First-principles data

crystal; symmetry; system; method; average volume per atom [Å^3/atom]; observed
antifluorite Mg2Ge; -; -; PET-OMAD-S (machine-learned potential); 21.4; -
wurtzite ZnS; -; P = 8 GPa; PET-MAD-S 1.6+D3(BJ) (machine-learned potential); 17.7; ZnS (P63mc) at ambient pressure: volume 19.81 Å³/atom (diffraction)
Sb2GaP2As; I-4m2; -; PBEsol; 25.5; -
cubic SrF2; Fm-3m; -; LDA; 15.2; volume 15.54 Å³/atom (diffraction)
Sr2ZnN2; I4/mmm; at 10 GPa; PBEsol; 16.7; Sr2ZnN2 (I4/mmm) at ambient pressure: volume 19.24 Å³/atom (diffraction)
LaAl2Ge2; P-3m1; -; PBEsol; 22.0; volume 22.43 Å³/atom (diffraction)
rock-salt ZrC; Fm-3m; at 6 GPa; PBE; 12.7; ZrC (Fm-3m) at ambient pressure: volume 12.98 Å³/atom (298 K, diffraction)
BN; P-6m2; (0001) plane strained biaxially by -4.5%; optB88-vdW; 8.1; unstrained BN (F-43m): volume 5.91 Å³/atom (diffraction)
zinc-blende LiI; -; -; SCAN; 32.6; LiI (Fm-3m): volume 27.00 Å³/atom (diffraction)
rock-salt CaS; -; (111) plane strained biaxially by -0.8%; r2SCAN; 23.0; unstrained CaS (Fm-3m): volume 23.03 Å³/atom (diffraction)
CsCl-type PdIn; -; -; PBE; 18.1; -
rock-salt SrTe; Fm-3m; at 4 GPa; PBE+D3; 33.5; -
cubic Ag2O; -; -; SevenNet-0 (machine-learned potential); 18.9; volume 17.98 Å³/atom (diffraction)
ordered Sc0.5Al0.5N; P3m1; (0001) plane strained biaxially by +2.4%; AM05; 12.3; -
hcp La; P63/mmc; P = 4 GPa; PBE; 33.0; La (Fm-3m) at ambient pressure: volume 37.03 Å³/atom (diffraction)
fcc Pt; -; -; r2SCAN; 15.3; volume 15.09 Å³/atom (diffraction)